DFT results

Formula & Symmetry & Case & Method & Remark & Result & lab value \\
\hline
Al4Co6FeNi & Pmmm & 1 + 1 superlattice & PBEsol & - & density 7.187 g/cm³; mean distance to the nearest neighbour 2.422 Å; lattice constant a 2.833 Å; lattice constant b 5.607 Å; lattice constant c 8.380 Å; mean distance from Fe to its 8 nearest neighbours 2.395 Å & - \\
MgCdHg2Se4 & Pmm2 & - & HSE06 & - & formation energy -0.69 eV per atom & - \\
As2Au3CsK2 & R-3m & - & PET-OMAD-S+D3(BJ) (machine-learned potential) & - & shear modulus (Hill average) 14.55 GPa; Young's modulus (Hill average) 38.23 GPa; elastic constant C11 51.74 GPa; elastic constant C12 22.60 GPa; elastic constant C13 24.81 GPa; elastic constant C33 62.28 GPa & - \\
ordered Ba0.5Ca0.5ZnBiH & Pm & 2 + 2 superlattice & HSE06 & - & theoretical band gap 1.02 eV & - \\
tin antimonide (SnSb) & Pmma & 1 + 1 superlattice & HSE06 & - & volume 28.0 Å³ per atom & SnSb (Fm-3m): volume 28.79 Å³/atom (diffraction) \\
Au3HfRhTi & P4mm & 1 + 1 superlattice & PBEsol & - & density of states within about 0.4 eV of the Fermi level 0.611 states/eV per atom & - \\
AuCdSc & P4/mmm & - & LAK & - & density of states within about 0.4 eV of the Fermi level 0.453 states/eV per atom & - \\
AsCsZn & P63/mmc & - & HSE06 & - & theoretical band gap 1.16 eV & - \\
Sc2TeS & R3m & - & PBEsol & - & formation energy -1.63 eV per atom & - \\
HNbSSe & R3m & 2 + 2 superlattice & r2SCAN+D3(BJ) & - & shear modulus (Hill average) 36.51 GPa; Young's modulus (Hill average) 90.31 GPa; elastic constant C11 223.7 GPa; elastic constant C12 66.94 GPa; elastic constant C13 10.29 GPa; elastic constant C33 48.07 GPa & - \\
HfTiTe4 & P2/m & - & r2SCAN+D3(BJ) & - & formation energy -0.90 eV per atom & - \\
ordered CaSi0.5Ge0.5O3 & Fm-3m & 1 + 1 superlattice & MACE-MPA-0 (machine-learned potential) & - & volume 10.0 Å³ per atom & - \\
rock-salt SrO & Fm-3m & - & MVS & - & hole mass (harmonic mean over directions) 0.918 m_e & - \\
SSeY & Pmmn & 2 + 2 superlattice & PBEsol & doubtful: the gap is so narrow that the bands may be crossed or inverted & theoretical band gap 0.05 eV & - \\
Cu5Mn2Ni5 & Pmm2 & 1 + 1 superlattice & r²SCAN & not the ground state & magnetic moment 0.84 μB per atom & - \\
ordered ZrMo0.5W0.5Se4 & Pm & 1 + 1 superlattice & HSE06+D3(BJ) & - & density of states within about 0.4 eV of the Fermi level 0.341 states/eV per atom & - \\